First-principles data

Compound  Symmetry  System  Functional  Remark  Result  lab value
rhombohedral RbAuF₆  R3̄m, rhombohedral  -  HSE06 hybrid DFT  doubtful: two programs disagree under PBEsol  energy of formation -1.51 eV per atom  -
triclinic C₃H₆Cl₆Si₃  P1̄, triclinic  at 1 GPa  rVV10  -  volume 15.4 Å³ per atom  C3H6Cl6Si3 (P-1) at ambient pressure: volume = 17.37 Å³/atom (293 K, diffraction)
hexagonal Fe₃SnSe₂  P6₃/mmc, hexagonal  -  rVV10  -  density of states within about 0.4 eV of the Fermi level 0.789 states/eV per atom; spin polarisation near the Fermi level -22.79 %; largest spin moment on one atom 2.677 μB; magnetocrystalline anisotropy (positive for an easy axis) -0.010 meV/atom; magnetocrystalline anisotropy per volume (positive for an easy axis) -0.085 MJ/m³; orbital moment of the most magnetic element 0.070 μB  -
C3H5AuClN  P21/m  -  rVV10  -  volume 12.1 Å³ per atom  -
orthorhombic BaScCuSe₃  Cmcm, orthorhombic  +3% axial strain in the [100] direction  r2SCAN meta-GGA  -  hole mass (harmonic mean over directions) 0.489 m_e; energy relative to the unstrained cell 6.263 meV/atom; uniaxial stress, positive in tension 2.800 GPa  -
monoclinic Cd₅ZnS₃Te₃  Cm, monoclinic  -  r2SCAN meta-GGA  -  hole mass (harmonic mean over directions) 0.298 m_e  -
open-framework Si (Si24)  Cmcm, orthorhombic  -0.8% axial strain in the [001] direction  r2SCAN meta-GGA  -  mean electron mass 0.28 electron masses  unstrained Si (phase not stated): electron mass = 0.19 m_e (smallest effective mass)
pyrite PtP₂  -  -  rSCAN  -  volume 15.6 Å³ per atom  volume = 15.40 Å³/atom (diffraction)
hexagonal FeGe  P6/mmm, hexagonal  uniaxial strain ∥ [112̄0]: +2.4%, transverse dimensions constant  MACE-MPA-0 (machine-learned potential)  -  energy relative to the unstrained cell 6.169 meV/atom; uniaxial stress, positive in tension 5.532 GPa  -
InGeP  P63mc  -3% biaxial strain in the (11-20) plane  DFT (PBEsol)  -  lattice constant a 3.610 Å; lattice constant c 10.59 Å; density 5.881 g/cm³; mean distance to the nearest neighbour 2.565 Å; shortest distance from In to its first shell of neighbours 2.827 Å; longest distance from In to its first shell of neighbours 3.120 Å  -
orthorhombic Ir₂NbVO₈  Pmmm, orthorhombic  -  DFT-LDA  -  net moment 0.05 μB per atom  -
triclinic Cd₈Mg₂SeSTe₈  P1, triclinic  at 6 GPa  EV93  -  computed band gap 1.78 eV  -
RbCuMnTe2  I-4m2  +1.2% uniaxial strain along [001]  SCAN+rVV10  -  volume 28.5 Å³ per atom  -
tetragonal Sn₂TiO₄  P4₂/mbc, tetragonal  -1.5% axial strain in the [110] direction  PET-OMAD-S (machine-learned potential)  -  energy relative to the unstrained cell 1.029 meV/atom; uniaxial stress, positive in tension -1.523 GPa  -
tetragonal Ti₅Co₃  P4/mmm, tetragonal  at 12 GPa  MS1  -  computed band gap 0.00 eV  -
As₄S₃Te₃  -  2D sheet, -3% equibiaxial in-plane strain  DFT (PBEsol)  doubtful  electron affinity 4.99 eV  -
orthorhombic CFN  Imm2, orthorhombic  at 1 GPa  DFT-LDA  -  hole mass (harmonic mean over directions) 2.639 m_e  -
rhombohedral Hf₄N₃  R3̄m, rhombohedral  (0001) in-plane biaxial strain of +1.5%  MACE-MPA-0 (machine-learned potential)  -  energy relative to the unstrained cell 7.563 meV/atom; mean in-plane stress, positive in tension 6.006 GPa  -
hexagonal MgAl₂B₆  P6/mmm, hexagonal  -  DFT (PBEsol)  -  bulk modulus 182 GPa  -
orthorhombic U₃O₈  Cmmm, orthorhombic  (010) in-plane biaxial strain of +1.5%  PBEsol+SOC  doubtful  density of states within about 0.4 eV of the Fermi level 0.955 states/eV per atom; largest spin moment on one atom 0.453 μB; largest orbital moment on one atom, in size 0.693 μB  -
cubic MgCr₅Te₈  F4̄3m, cubic  -  DFT (PBEsol)  -  density 5.895 g/cm³; mean distance to the nearest neighbour 2.688 Å; lattice constant a 11.37 Å; mean distance from the Te site to its 4 nearest neighbours 2.711 Å  -
tetragonal TaTiW₂  P4₂/mmc, tetragonal  -  TPSS  doubtful: it includes the strain energy of another functional's geometry  energy relative to the Fm-3m order 9.213 meV/atom  -
Mo2S2SeTe  -  sheet  DFT-LDA  -  mean electron mass 0.57 electron masses  -
orthorhombic Fe₇Pt  Pmmm, orthorhombic  -  OFR2  -  net moment 2.39 μB per atom  -
monoclinic Pt₂Cu₄Al  C2/m, monoclinic  constrained to the Co₂Cu₄Al lattice  DFT-LDA  -  density of states within about 0.2 eV of the Fermi level 0.322 states/eV per atom  -
orthorhombic MgCdS₂  Pmn2₁, orthorhombic  -  HSE06 hybrid DFT  -  volume 24.0 Å³ per atom  -
tetragonal TaAuGa₂  P4/mmm, tetragonal  -  HSE12  -  density of states within about 0.2 eV of the Fermi level 0.200 states/eV per atom; mean Fermi velocity 8.319 10⁵ m/s  -
HfZrTaSe6  R3  -  r²SCAN+D3(BJ)  -  energy of formation -1.32 eV per atom  -
Zn2PbSe4  I-42m  on the lattice of Zn2SnSe4  DFT (PBEsol)  -  density of states within about 0.2 eV of the Fermi level 0.089 states/eV per atom; Poisson's ratio (Hill average) 0.262; longitudinal speed of sound in a polycrystal 3.072 km/s; transverse speed of sound in a polycrystal 1.744 km/s; elastic Debye temperature 197.6 K  -
cubic UNi₄Al  F4̄3m, cubic  -  HISS  -  volume 12.9 Å³ per atom  -
tetragonal SrZrN₂  I4̄2d, tetragonal  at 6 GPa  LAK  -  computed smallest direct gap 3.283 eV  -
rhombohedral Pd₄In₃  R3̄, rhombohedral  -  DFT (PBEsol)  -  bulk modulus 136 GPa  -